{"compound": "Ga0.6875In0.3125As–GaSb0.25As0.75 heterointerface grown on GaAs(001)", "method": "HSE06 with spin–orbit coupling", "electron barrier from the first layer into the second [eV]": 0.313, "hole barrier from the first layer into the second [eV]": -0.250, "calculated first layer's gap [eV]": 0.878, "calculated second layer's gap [eV]": 0.941}
{"compound": "Pm-3m Pd3Sn(100) on Pnma BaH2(100)", "method": "r2SCAN+rVV10 with HSE06 band edges", "remark": "this method failed a lab check: a barrier's change between two metals on one substrate", "electron barrier [eV]": 1.68, "hole barrier [eV]": 2.21}
{"compound": "L-Mg2NF (001)/hexagonal MoTe2 (0001)", "method": "r2SCAN+rVV10 with HSE06 band edges", "valence offset (film less substrate) [eV]": -0.267, "conduction offset (film less substrate) [eV]": 2.20}
{"compound": "tetragonal Si3Ge (112) [diamond structure (110)]/cubic ScNiSb (110)", "method": "r2SCAN+rVV10 with HSE06 band edges", "valence offset (film less substrate) [eV]": -0.000427, "conduction offset (film less substrate) [eV]": 0.464}
{"compound": "face-centered cubic Al (100)/cubic BaO (100) junction", "method": "r2SCAN+rVV10", "remark": "this method failed a lab check: work of separation", "work of separation [J/m²]": 0.988}
{"compound": "hexagonal Ti (0001)/layered hexagonal MgMoN2 (0001) junction", "method": "r2SCAN+rVV10", "remark": "this method failed a lab check: work of separation", "work of separation [J/m²]": 2.03}
{"compound": "fcc Cu (100)/cubic PrN (100) junction", "method": "r2SCAN+rVV10", "shortest distance across [Å]": 2.03, "interface dipole [eV]": 1.86}
{"compound": "TiAl3-type NbGa3 (001)/α-Bi2Ti4O11 (100) junction", "method": "r2SCAN+rVV10", "remark": "this method failed a lab check: work of separation", "work of separation [J/m²]": 0.562}
{"compound": "fcc Cu (100)/tetragonal ZrS (001) junction", "method": "r2SCAN+rVV10", "work of separation [J/m²]": 1.48, "shortest distance across [Å]": 2.49, "contact potential [eV]": 1.35}
{"compound": "1L-LaOBr/1L-GaSe", "method": "r2SCAN+rVV10", "binding energy [meV/Å²]": 10.7, "spacing [Å]": 3.56, "interface dipole [eV]": -0.0538}
{"compound": "rhombohedral RbDyS2 (0001)/hexagonal MoTe2 (0001)", "method": "r2SCAN+rVV10 with HSE06 band edges", "remark": "4f levels left out", "valence offset (film less substrate) [eV]": 0.724, "conduction offset (film less substrate) [eV]": 2.66}
{"compound": "BaBi2Ta2O9", "space_group": "I4/mmm, No. 139", "method": "DFT (r2SCAN)", "volume [Å³/atom]": 13.7, "lab value": "volume 14.09 Å³/atom (diffraction)"}
{"compound": "cubic NaBr (100)/cubic Ge (100), coincidence cell 4", "method": "r2SCAN+rVV10 with HSE06 band edges", "valence offset (film less substrate) [eV]": -3.53, "conduction offset (film less substrate) [eV]": 1.13}
{"compound": "1L-ZrS2/1L-phosphorene", "method": "r2SCAN+rVV10 with HSE06 band edges", "remark": "unreliable, as it has next to no gap", "electron barrier from the lower sheet into the upper [eV]": -1.07}
{"compound": "cubic perovskite RbGeI3 (100)/tetragonal CuInS2 (110) junction", "method": "r2SCAN+rVV10", "work of separation [J/m²]": 0.388, "shortest distance across [Å]": 2.44, "interface dipole [eV]": 0.439}
{"compound": "Pm-3m TmMg(100) on Fm-3m Au(111), fit 2", "method": "r2SCAN+rVV10", "work of separation [J/m²]": 3.83, "shortest distance across [Å]": 2.74, "contact potential [eV]": -2.09}